Calculated properties

monoclinic NbPt3S6Se2 (P2/m, #10) by GFN1-xTB (tight binding) (remark: without LO-TO splitting) -> maximum zone-center phonon frequency (no LO-TO splitting) 400 cm^-1
rhombohedral Pb2Zn2SeTe3 (R3m, #160) by PET-OMAD-S (machine-learned potential) -> formation energy per atom -0.29 eV/atom
MgCdZnO3 (Cm) by SevenNet-l3i5 (machine-learned potential) -> mean atomic volume 13.8 Å3/atom
BCT-ZnO, +2% biaxial strain in the (001) plane by GGA-PBEsol (remark: doubtful) -> εs 10.4 [measured: unstrained ZnO (P63mc): static permittivity = 9 (300 K, bulk)]
ZrPtS2Se2, sheet, +3.2% biaxial strain in its plane by r²SCAN (remark: doubtful) -> ionization potential 6.34 eV
tetragonal CdZn4Te5 (I-4m2, #119) by LDA -> effective mass of electrons 0.08 mₑ
tetragonal Co15In4Ge (P4/mmm, #123) by GGA-PBE -> calculated k-mesh bandgap (can be wider than the actual bandgap, values under 0.1 eV given as 0) 0.00 eV
orthorhombic WPtO4 (Cmmm, #65) by SevenNet-0 (machine-learned potential) (remark: doubtful: it relaxed to a cell whose proportions differ from the given one's by over 8%) -> mean atomic volume 11.8 Å3/atom
rhombohedral AgAu3Se2 (R-3m, #166) by GGA-PBE -> D(E) averaged from about 0.2 eV below to about 0.2 eV above EF 0.479 states/eV per atom
orthorhombic TiNiSi (Pnma), +3% biaxial strain in the (001) plane by WC -> calculated bandgap 0.00 eV
Al4AsPSb2 (Fmm2) by PW91 (remark: doubtful) -> effective mass of electrons 0.25 mₑ
trigonal WMo3N4 (P3m1, #156), P3m1 order with 6% unlike pairs by r²SCAN -> D(E) averaged from about 0.4 eV below to about 0.4 eV above EF 0.369 states/eV per atom, energy relative to the P-6m2 ordering -22.82 meV per atom
tetragonal RbSn2PCl6 (P4/mmm, #123), +2.4% biaxial strain in the (100) plane by GGA-PBEsol -> length of lattice vector c 11.05 Å, density ρ 2.991 g/cc, mean nearest-neighbour distance 2.899 Å, shortest bond length from P to its first coordination sphere 3.774 Å, distance from P to its farthest first-shell neighbor 4.097 Å, strain along the (100) plane normal -0.672 %
tetragonal LaScNiO4 (I4mm, #107), at 6 GPa by MACE-MPA-0 (machine-learned potential) -> mean atomic volume 11.9 Å3/atom
BiOCl, sheet by GGA-PBE -> mean in-plane stiffness (2D Young's modulus) 61.86 N/m
Pb2FeTaO6 (Fm-3m) by r2SCAN0 -> magnetization M 0.50 Bohr magnetons per atom
SnSe (Cmcm), -1% uniaxial strain along [100] by HSE06@PBE -> calculated minimum vertical band gap 0.778 eV [measured: unstrained SnSe (orthorhombic layered Pmcn, Pnma): smallest direct gap = 1.05 eV (300 K, polarised white-light reflection/transmission)]
1T-MnTe2 (P-3m1) by r²SCAN -> D(E) averaged from about 0.2 eV below to about 0.2 eV above EF 0.382 states/eV per atom, Fermi velocity averaged over the Fermi surface 6.463 10⁵ m/s, near-EF spin polarization 66.11 %, largest atomic spin magnetic moment 3.470 μB [measured: MnTe2 (pyrite, Pa-3): ordered moment = 5 μB (for Mn)]
orthorhombic SnPb4Ge5 (Imm2, #44) by LDA -> D(E) averaged from about 0.2 eV below to about 0.2 eV above EF 0.148 states/eV per atom
monoclinic ZrPtS4 (P2/m, #10) by PBE+D3(BJ) -> cell length a 5.608 Å, b-axis length 3.609 Å, length of lattice vector c 5.829 Å, density ρ 5.843 g/cc, mean nearest-neighbour distance 2.451 Å, interaxial angle β in the conventional cell 92.90 degrees
hexagonal BaCl2 (P-62m, #189) by GGA-PBEsol -> cell length a 7.978 Å, length of lattice vector c 4.582 Å, density ρ 4.107 g/cc, mean nearest-neighbour distance 3.108 Å, shortest bond length from Ba to its first coordination sphere 3.014 Å, distance from Ba to its farthest first-shell neighbor 3.326 Å [measured: a = 8.113, c = 4.675 Å (hexagonal); BaCl2 (orthorhombic, Pnma): density = 3.86 g/cm³ (298 K)]
monoclinic InGa3O6 (Cm, #8) by r²SCAN -> effective mass of electrons 0.23 mₑ
Ba2HfRuO6 (P4/mmm), -1.6% biaxial strain in the (001) plane by r²SCAN (remark: not the ground state) -> strain along the (001) plane normal 1.162 %
Cd2GaIn3O8 (R-3m) by WC -> calculated bandgap 0.98 eV
Sn3V2O8, sheet by revPBE -> ionization potential 5.51 eV
tetragonal KGdIr2Se6 (P4/mmm, #123), +2.4% biaxial strain in the (001) plane by revPBE+U -> D(E) averaged from about 0.2 eV below to about 0.2 eV above EF 0.734 states/eV per atom, near-EF spin polarization -1.40 %
rhombohedral TiBiFe2O6 (R3, #146), -2.4% uniaxial strain along [0001], other dimensions held by PBE+U -> magnetization M 0.10 Bohr magnetons per atom
orthorhombic RuFe (Cmmm, #65), at 16 GPa by GGA-PBE -> distance from Fe to its farthest first-shell neighbor 2.976 Å, volume change -6.397 %
cubic RbPbBr3 (Pm-3m, #221) by LDA (remark: doubtful: it includes the strain energy of another functional's geometry) -> formation energy per atom -1.43 eV/atom
trigonal Mg2SSe (P3m1, #156) by GGA-PBEsol -> mean atomic volume 24.3 Å3/atom
vacancy-ordered double perovskite Rb2ZrCl6 by GGA-PBEsol -> mean atomic volume 28.6 Å3/atom [measured: volume = 29.29 Å³/atom (diffraction)]
trigonal Be3Hg2ZnTe6 (P3m1, #156) by GGA-PBE -> mean atomic volume 28.1 Å3/atom